First-principles data

When chalcopyrite zinc tin phosphide in I-42d is calculated with DFT (r2SCAN), the E_f is -0.28 eV per atom. In experiments on it, the formation enthalpy is -86.6 kJ/mol. We ran PBEsol, at 300 K with vibrations, on the crystal relaxed again in that on orthorhombic indium vanadate and found that its average volume per atom is 13.7 Å³ per atom. As measured, it has a volume of 13.53 Å³/atom (diffraction).